crystal & symmetry & case & functional & remark & result & expt. \\
\hline
Pd8TeSe & C2 & - & r²SCAN & - & average distance from Te to its 12 nearest neighbors 2.848 Å; average distance from Se to its 12 nearest neighbors 2.869 Å & - \\
InGa2Sn & P4/nmm & - & r²SCAN & doubtful: it includes the strain energy of another functional's geometry & E_form 0.17 eV atom⁻¹ & - \\
ordered Sn₀.₅Si₀.₅O₂ & No. 173 & - & SevenNet-0 (machine-learned potential) & - & cell volume per atom 20.1 Å^3/atom & - \\
F₆K₂NaZn(110) surface & No. 225 & 8.8 Å film & HSE06 & - & vacuum work function 8.56 eV & - \\
BaFeO₅Sr₂(010) surface & No. 71 & 8.8 Å film & HSE06 & doubtful & vacuum work function 3.52 eV & - \\
SSc₂ & No. 186 & neutral interstitial N (Nᵢ), 24-atom cell & r²SCAN & - & largest atomic shift in the host crystal 0.186 Å & - \\
BiN₂STi₄(112̄0) surface & No. 187 & 8.0 Å film & HSE06 & - & DOS within ~0.2 eV of EF 0.394 states/eV per atom & - \\
Cu₇Pd₅ & No. 12 & - & r2SCAN+D3(BJ) & - & E_form -0.10 eV atom⁻¹ & - \\
Ba₂In₂Zn₃ & No. 12 & substitutional Ga impurity at the Zn site (GaZn) (4-fold site), 1 in 12 & r2SCAN+SOC & - & DOS within ~0.4 eV of EF 0.648 states/eV per atom & - \\
MgN₄Nb₂Sc & No. 10 & substitutional C impurity at the N site (CN) (next to 2 Mg, 3 Nb and 1 Sc), 1 in 16 & PBEsol & doubtful: the cells may differ in a second way, such as a distortion that only some of them made, so their differences needn't come from the stated change & substitution energy 2.02 eV & - \\
CuGaN₂Ti₄(112̄0) surface & No. 187 & 5.9 Å film & PBEsol & - & vacuum work function 3.25 eV & - \\
ordered GaP₀.₅As₀.₅ & - & (0001)-oriented film, about 13 Å thick, with In for the outermost Ga & PBEsol & - & DOS within ~0.2 eV of EF 0.709 states/eV per atom & - \\
Ag₂In₂Se₆Si & No. 9 & neutral Se vacancy defect (VSe) (site 4 of 6), 44-atom cell & AK13 & - & calculated maximum gap around the Fermi energy 1.451 eV; calculated occupied-unoccupied gap 1.451 eV & undoped Ag2In2Se6Si (Cc): band gap 1.76 eV (100 K, optical absorption edge) \\
Co₃RuSi₄ & No. 123 & neutral Co vacancy defect (VCo) (site 1 of 2), 32-atom cell & PBEsol & - & average outward movement of the atoms coordinating the defect site -0.070 Å; largest atomic shift in the host crystal 0.070 Å & - \\
Cu₅Mg(100) surface & No. 12 & 3.9 Å film & r2SCAN+D3(BJ)-ATM & - & DOS within ~0.2 eV of EF 0.314 states/eV per atom & - \\
ordered Mg₀.₂₅Cd₀.₅Hg₀.₂₅Te(112̄0) surface & No. 160 & 6.9 Å film & HISS & - & calculated band gap 2.43 eV & - \\